B3LYP predicts that reedmergnerite (NaSi3BO8) has a computed energy gap of 7.29 eV.

rVV10 gives Cs4Ge(P2Se6)2 (space group Pca21) an atomic volume of 32.0 Å^3/atom. In the lab, Cs4Ge(P2Se6)2 (Pca21) shows a volume of 32.01 Å³/atom (293 K, diffraction).

HSEsol gives Pb2VO2(SeO3)2Cl (space group P21) a computed energy gap of 2.52 eV. In the lab, Pb2VO2(SeO3)2Cl (monoclinic) shows a band gap of 2.41 eV.

vdW-DF2 predicts that K2Cd(CN)4 (space group Fd-3m) has an incompressibility of 17 GPa.

BLYP predicts that xenotime TbPO4 has a single-crystal elastic constant C33 of 336 GPa, a single-crystal elastic constant C44 of 65.3 GPa and a single-crystal elastic constant C66 of 18.0 GPa.

B3LYP gives scheelite-type BaWO4 a static dielectric constant ε_0 of 8.9. As measured, it has a static permittivity of 8 (ceramic, microwave frequency).

r2SCAN+D4 predicts that B1 CsF has an isotropic shear modulus of 10.8 GPa, a polycrystalline Young's modulus E of 28.6 GPa, an isotropic Poisson's ratio of 0.321, a single-crystal elastic constant C11 of 52.9 GPa, a single-crystal elastic constant C12 of 13.4 GPa and a single-crystal elastic constant C13 of 13.4 GPa. When CsF (Fm-3m) is measured, the shear modulus is 9.61 GPa (NaCl structure, polycrystal, 298 K, Voigt-Reuss-Hill average of single-crystal constants, from single-crystal elastic constants), the Young's modulus is 25.41 GPa (NaCl structure, polycrystal, 298 K, Voigt-Reuss-Hill average of single-crystal constants, from single-crystal elastic constants), the Poisson's ratio is 0.323 (NaCl structure, polycrystal, 298 K, Voigt-Reuss-Hill average of single-crystal constants, from single-crystal elastic constants), the C11 is 44.06 GPa (NaCl structure) and the C12 is 15.4 GPa (rocksalt).

B3LYP predicts that IrS2 (space group Pnma) has an enthalpy of formation of -0.50 eV/atom. Experiment gives it a formation enthalpy of -138 kJ/mol.

rVV10 gives orthorhombic ZnSb (space group Pbca) a single-crystal elastic constant C33 of 82.4 GPa, a single-crystal elastic constant C44 of 18.5 GPa and a single-crystal elastic constant C66 of 28.1 GPa.

optB88-vdW predicts that zircon-type ScPO4 has a cell length a of 6.607 Å and a lattice parameter c of 5.829 Å. In the lab, it shows a = 6.574, c = 5.791 Å (zircon).

LAK predicts that Th3N4 (space group R-3m) has a cell length a of 3.891 Å and a lattice parameter c of 28.036 Å. Experimentally, Th3N4 (R-3m) has a = 3.87, c = 27.39 Å (hexagonal).

MS2 gives alpha-quartz-type GaAsO4 (space group P3121) a single-crystal elastic constant C33 of 99.3 GPa, a single-crystal elastic constant C44 of 26.8 GPa and a single-crystal elastic constant C66 of 18.4 GPa. In experiments on it, the C33 is 103.5 GPa (single crystal, Brillouin spectroscopy), the C44 is 30.7 GPa (single crystal, Brillouin spectroscopy) and the C66 is 19.1 GPa (by Brillouin spectroscopy, on a single crystal).

LDA gives K3SmGa3B12S12I (space group P6322) an enthalpy of formation of -0.83 eV/atom.

PBE0 predicts that 1:2 ordered perovskite Ba3MgNb2O9 has a static dielectric constant ε_0 of 41.4. Experiment gives it a static permittivity of 32 (perovskite, ceramic, 2 mol% Mn added, at 9.9 GHz).

PBE predicts that Mo5Ge3 (space group P63/mcm) has a μ_spin(Mo) of 0.00 Bohr magnetons.

r2SCAN+rVV10 gives TbVO4 (space group I41/amd) a single-crystal elastic constant C33 of 334 GPa, a single-crystal elastic constant C44 of 49.0 GPa and a single-crystal elastic constant C66 of 15.7 GPa. As measured, it has a C66 of 13.1 GPa.

PBE0 gives BaGa4Se7 (space group Pc) (on the r2SCAN+rVV10 structure) a computed lowest direct bandgap of 3.25 eV. Measurements on it find a band gap of 2.64 eV.

r2SCAN+rVV10 gives hambergite (Be2(BO3)(OH)) a static dielectric constant ε_0 of 4.7.

PBE gives Rb4Ge(P2S6)2 (space group C2/c) an atomic volume of 30.7 Å^3/atom. When Rb4Ge(P2S6)2 (C2/c) is measured, the volume is 27.35 Å³/atom (293 K, diffraction).

rVV10 predicts that Pb7O4(BO3)Br3 (space group C2/c) has a cell length a of 16.407 Å, a lattice constant b of 9.070 Å, a lattice parameter c of 21.532 Å and a unit-cell angle β of 96.85 °.

BLYP gives beta-FeSi2 an atomic volume of 13.1 Å^3/atom. When FeSi2 (Cmce) is measured, the volume is 12.54 Å³/atom (diffraction).

HSEsol predicts that columbite MgNb2O6 has an enthalpy of formation of -2.90 eV/atom. In experiments on it, the formation enthalpy is -2576 kJ/mol (powder, DSC heat of reaction of MgO with Nb2O5).

B3LYP gives sillenite Bi12SiO20 (on the r2SCAN structure) a computed lowest direct bandgap of 4.35 eV.

PBE0 gives BaSO4 (space group Pnma) an atomic volume of 14.7 Å^3/atom. Measurements on it find a volume of 14.44 Å³/atom (293 K, diffraction).